First-principles data

Within DFT-LDA, LiFe6Ge4 (R-3m) is found to have a density of states within about 0.4 eV of the Fermi level of 0.817 states/eV per atom, a spin polarisation near the Fermi level of -54.39 % and a largest spin moment on one atom of 1.531 μB.

Within GGA-PBE, a (001)-oriented surface of Ta3Ge4Si2 (C222) (slab thickness = 13.4 Å) (remark: doubtful: it includes the strain energy of another functional's geometry) is found to have a surface energy of 1.68 J/m².

Within revTPSS, the neutral N vacancy (site 8 of 16) in Si9Ge3N16 (P1) (cell size N_atoms = 28) is found to have a net spin moment of the cell of 1 μB and a largest spin moment on one atom of 0.168 μB.

Tl3AsSe3 (R3m) was studied in GGA-PBEsol, where its volume equals 27.6 Å³ per atom. In the lab, it shows a volume of 28.50 Å³/atom (diffraction).

Within r2SCAN meta-GGA, a (11-20)-oriented surface of TiTaCN (R3m) (slab thickness = 9.2 Å) is found to have a work function of 3.54 eV.

Within DFT-LDA, TiGaO3 (R3c) is found to have a calculated band gap of 0.00 eV.

Within r2SCAN meta-GGA, a (010)-oriented surface of In4GaAs5 (Imm2) (slab thickness = 10.8 Å) is found to have an ionization potential of 5.10 eV.

Hf2GeSiO8 (I-4) was studied in GGA-PBE (remark: doubtful), where its hole mass (harmonic mean over directions) equals 1.496 m_e.

Sn2PbHgSeTe3 (Amm2) was studied in GGA-PBEsol, where its energy of mixing from Pb3HgSeTe3 and Sn3HgSeTe3 in the Amm2 structure equals -0.216 meV/atom.

A (11-20)-oriented surface of CoCu (P-6m2) (slab thickness = 7.5 Å) was studied in GGA-PBEsol, where its density of states within about 0.2 eV of the Fermi level equals 1.116 states/eV per atom, its spin polarisation near the Fermi level equals -68.52 % and its largest spin moment on one atom equals 1.834 μB.

The (010) surface of Mg3Zn2O5 (Immm) (8.6 Å film) was studied in HSE06 hybrid DFT, where its electron affinity equals 2.17 eV.

Nb2CN (R-3m) was studied in GGA-PBE, where its density of states within about 0.2 eV of the Fermi level equals 0.307 states/eV per atom and its mean Fermi velocity equals 7.316 10⁵ m/s.

Within PET-OMat-S (machine-learned potential), Na2Au2PbGe (Cm) is found to have an energy of formation of -0.28 eV per atom.

A (11-20)-oriented surface of CdZnTe2 (P3m1) (slab thickness = 8.8 Å) was studied in rev-vdW-DF2, where its electron affinity equals 3.71 eV.

LaPd2Al2 (P4/nmm) was studied in revPBE (remark: doubtful: it includes the strain energy of another functional's geometry), where its energy of formation equals -0.84 eV per atom.

A (0001)-oriented film of Fe (about 10 Å thick, with cobalt in place of the outermost iron) was studied in GGA-PBEsol (remark: doubtful), where its net moment equals 0.71 μB per atom.